DFT results

Calculations on RuP [#71] with r2SCAN+SOC yield a computed band gap of 0.00 eV. Calculations on Ba2GaO3Br [P4/nmm] with DD-RSH-CAM yield a computed band gap of 4.53 eV. With evGW0@r2SCAN, we obtain for C2H12B2N2 [#14] a computed band gap of 9.40 eV. Calculations on In3AlGa2N3Sb3 [P31m] with DFT-LDA yield a computed band gap of 0.00 eV. Calculations on NaIn3As2S2 [P-4m2] with HSE06 hybrid DFT yield a computed band gap of 1.22 eV. Calculations on KUF6 [#148] with DFT (PBEsol) yield a computed band gap of 0.80 eV. With r2SCAN meta-GGA, we obtain for Au2AgSn4 [#166] a computed band gap of 0.00 eV. With HSE06@PBE, we obtain for Rb4SiO4 [#2] (-3% [100] uniaxial strain) a computed band gap of 4.39 eV. With revTPSS, we obtain for Mg2Zn3O5 [Imm2] a computed band gap of 1.55 eV. As measured, Zn0.6Mg0.4O (alloy, wurtzite, P63mc) has an optical gap of 4.35 eV (film, 298 K, direct-gap plot, excitonic edge, barrier layer, optical transmittance). With DFT (PBEsol), we obtain for MgAu2In [#225] a computed band gap of 0.00 eV. With DD-RSH-CAM, we obtain for YGaO3 [#221] a computed band gap of 5.23 eV. Calculations on SrIrGe3 [#107] with r2SCAN meta-GGA yield a computed band gap of 0.00 eV. Calculations on Cs2SnCl4I2 [#139] with DFT (PBEsol) yield a computed band gap of 1.17 eV. Calculations on PdPtGe2S6 [#8] with HSE06 hybrid DFT yield a computed band gap of 2.18 eV. With evGW0@r2SCAN, we obtain for Sr2HgAsSb [#36] ((001) in-plane biaxial strain of +1%) a computed band gap of 0.32 eV. Calculations on LaPtSn2Si [#107] with DFT (PBEsol) yield a computed band gap of 0.00 eV. With DFT-LDA, we obtain for In2AlAsN4 [Pm] (remark: doubtful: the gap is so narrow that the bands may be crossed or inverted) a computed band gap of 0.09 eV. Calculations on Sn3PtS3Se5 [#156] with HSE06 hybrid DFT yield a computed band gap of 0.93 eV. Calculations on NiCoGe [#107] with HSE06 hybrid DFT (remark: doubtful: it relaxed to a cell whose proportions differ from the given one's by over 8%) yield a computed band gap of 0.00 eV. Calculations on rosiaite-type NiSb2O6 with DFT-LDA yield a computed band gap of 0.62 eV. In experiments on NiSb2O6 (tetragonal trirutile, P42/mnm), the band gap is 3.2 eV (powder, nanostructure, UV-vis absorption). Calculations on C6H4ClNO2 [P-1] (at 4.5 GPa) with rVV10 yield a computed band gap of 2.90 eV. With DD-RSH-CAM, we obtain for Ca2MoSeO8 [#82] (shear strain of +3.6% between the [110] and [001] directions) a computed band gap of 7.24 eV. Calculations on C7H7ClO4 [#2] (P = 2 GPa) with rVV10 yield a computed band gap of 2.37 eV. Calculations on Hf2Zr2C3O [#166] with HISS+SOC yield a computed band gap of 0.00 eV.